DFT results

SrPdCl4 [I4/mcm] was studied in HSEsol, where its mean atomic volume equals 24.7 Å^3/atom. ScMo5 [Cmmm] was studied in GGA-PBEsol, where its mean atomic volume equals 15.8 Å^3/atom. Within r2SCAN+rVV10, Ge2SSeTe2 [P3m1] is found to have a mean atomic volume of 24.7 Å^3/atom. Ag3BiSe4 [C2/m] was studied in PET-OMAD-S (machine-learned potential), where its mean atomic volume equals 22.2 Å^3/atom. Cs2NaLiMn2Te4 [C222] was studied in HSE06 (remark: not the ground state), where its mean atomic volume equals 34.9 Å^3/atom. ZrSe2 [Pnma] was studied in SevenNet-l3i5 (machine-learned potential), where its mean atomic volume equals 21.4 Å^3/atom. ilmenite-type ZnGeO3 [R-3] was studied in MACE-MPA-0 (machine-learned potential), where its mean atomic volume equals 10.3 Å^3/atom. Within r²SCAN, Ga4AsSb3 [Pmm2] is found to have a mean atomic volume of 27.2 Å^3/atom. Within r²SCAN, Cs2KRbAu4Se4 [Imm2] (-2% strain applied along the [100] axis) is found to have a mean atomic volume of 33.9 Å^3/atom. Within GGA-PBEsol, LiMgPdSn [F-43m] is found to have a mean atomic volume of 16.6 Å^3/atom. Experimentally, it has a volume of 16.54 Å³/atom (diffraction). NaRbTa2S4 [P-3m1] was studied in PET-MAD-S 1.6 (machine-learned potential), where its mean atomic volume equals 19.4 Å^3/atom. BeZn2STe2 [P6_3mc] (under biaxial strain of +3% in the (11-20) plane) was studied in PET-OMAD-S (machine-learned potential), where its mean atomic volume equals 24.0 Å^3/atom. Zr8Co2FeNi [P422] was studied in EAM (force field) (remark: doubtful: it relaxed to a cell whose proportions differ from the given one's by over 8%), where its mean atomic volume equals 18.0 Å^3/atom. Within r²SCAN, Sc4TiO8 [C2/m] is found to have a mean atomic volume of 12.2 Å^3/atom. In5PAs3Sb [Imm2] was studied in GGA-PBEsol, where its mean atomic volume equals 28.8 Å^3/atom. RbSrCaO6I [R3] was studied in PBEsol+D3(BJ), where its mean atomic volume equals 15.6 Å^3/atom. NaBe4Sb3 [R-3m] was studied in r²SCAN, where its mean atomic volume equals 20.3 Å^3/atom. Within GGA-PBEsol, Ge13C [I-4m2] (-2% biaxial strain in the (001) plane) is found to have a mean atomic volume of 20.6 Å^3/atom. Within PBEsol+D3, α-MgCl2 [R-3m] is found to have a mean atomic volume of 21.3 Å^3/atom. As measured, MgCl2 (R-3m) has a volume of 21.88 Å³/atom (diffraction). Ge6S5Se [C2/m] was studied in LDA, where its mean atomic volume equals 18.9 Å^3/atom. V2Se [P4/nmm] was studied in LDA, where its mean atomic volume equals 14.9 Å^3/atom. Within BEEF-vdW, SrAg2GaZn [Imm2] is found to have a mean atomic volume of 23.5 Å^3/atom. Within HSE06, HfMo2PtS8 [C2/m] is found to have a mean atomic volume of 20.2 Å^3/atom. SnSiGe2 [P3m1] was studied in HSE06, where its mean atomic volume equals 24.9 Å^3/atom. Within r²SCAN, SrCu2S2 [P-3m1] is found to have a mean atomic volume of 18.5 Å^3/atom. Within PET-OMat-S (machine-learned potential), AgSn2P3 [Cc] is found to have a mean atomic volume of 25.5 Å^3/atom. Within PET-OMAD-S (machine-learned potential), Ga2AlP2As [Cm] (-0.8% strain applied along the [100] axis) is found to have a mean atomic volume of 21.0 Å^3/atom. Within r2SCAN-L, GaAlB2N4 [Pm] (under biaxial strain of +1.5% in the (010) plane) is found to have a mean atomic volume of 8.5 Å^3/atom. LaYPS [R3m] was studied in optB88-vdW, where its mean atomic volume equals 24.2 Å^3/atom. In7Sn2 [P-31m] (under biaxial strain of +0.8% in the (11-20) plane) was studied in HSE06, where its mean atomic volume equals 27.1 Å^3/atom. FeOsRhGe [F-43m] was studied in SevenNet-0 (machine-learned potential), where its mean atomic volume equals 13.9 Å^3/atom. Within r²SCAN, Cs2Na3LiF6 [C2] is found to have a mean atomic volume of 16.3 Å^3/atom.